1. rhombohedral IrRh$_3$P$_4$S$_4$ in R3, No. 146: PBEsol+DMFT computed band gap 1.74 eV
2. orthorhombic Si$_2$N$_2$O in Cmc2$_1$, No. 36, biaxial ε$_∥$ = +4.5%, (001) plane: r2SCAN meta-GGA lowest optical phonon at the zone centre (negative if imaginary) 209.9 cm⁻¹, mean lattice thermal conductivity at 300 K 129.2 W/(m K), mean lattice thermal conductivity at 300 K with a single isotope of each element 132.0 W/(m K)
3. RbAgZnO2 in I4mm: r2SCAN+D3(BJ) (remark: doubtful: the gap is so narrow that the bands may be crossed or inverted) computed smallest direct gap 0.559 eV
4. tetragonal Ta$_2$Pb in I4/mmm, No. 139, (110) biaxial strain, ε$_∥$ = -3.6%, ε$_⊥$ = 0: r2SCAN meta-GGA mean distance to the nearest neighbour 2.825 Å, shortest distance from Pb to its first shell of neighbours 2.892 Å, longest distance from Pb to its first shell of neighbours 2.969 Å
5. trigonal TaTi$_2$SiC$_4$ in P3m1, No. 156, uniaxial [0001] strain of -2.4%: HSE06 hybrid DFT (remark: without LO-TO splitting) highest zone-center phonon frequency 784 cm⁻¹
6. trigonal GaSc$_2$In$_3$N$_6$ in P3m1, No. 156: PET-OMat-S (machine-learned potential) bulk modulus 175 GPa
7. rhombohedral ordered In$_{0.625}$Ga$_{0.375}$As in R3m, No. 160: DFT (PBEsol) (remark: without LO-TO splitting) highest zone-center phonon frequency 254 cm⁻¹
8. tetragonal Ir$_5$CuAl$_4$ in P4/mmm, No. 123: HSEsol density of states within about 0.2 eV of the Fermi level 0.173 states/eV per atom
9. Au3Al in Imm2: DFT (PBEsol) (remark: without LO-TO splitting) highest zone-center phonon frequency 279 cm⁻¹
10. NbMo in Cmmm: DFT (PBEsol) density of states within about 0.2 eV of the Fermi level 0.602 states/eV per atom, mean Fermi velocity 7.839 10⁵ m/s, Drude plasma energy (mean over directions) 8.306 eV, resistivity times mean free path, ρλ (mean over directions) 6.329 10⁻¹⁶ Ω m²
11. Ba2Ag5SbSe5S in Cm: HSE06 hybrid DFT computed band gap 1.45 eV
12. HfTi2 in P-6m2: r2SCAN meta-GGA computed band gap 0.00 eV
13. tetragonal MoRu$_4$Al$_3$ in P4/mmm, No. 123: SCAN volume 13.5 Å³ per atom
14. orthorhombic InS in Pnnm, No. 58, biaxial ε$_∥$ = +0.8%, (001) plane: r2SCAN meta-GGA computed band gap 1.80 eV [lab value: unstrained InS (orthorhombic, Pnnm): band gap = 2.11 eV (single crystal, 10 K, optical absorption)]
15. cubic VIrSi in F-43m, No. 216: mBEEF (remark: doubtful) hole mass (harmonic mean over directions) 0.836 m_e
16. hexagonal Sc$_6$CuP$_2$ in P-62m, No. 189: r2SCAN+D3(BJ)-ATM computed band gap 0.00 eV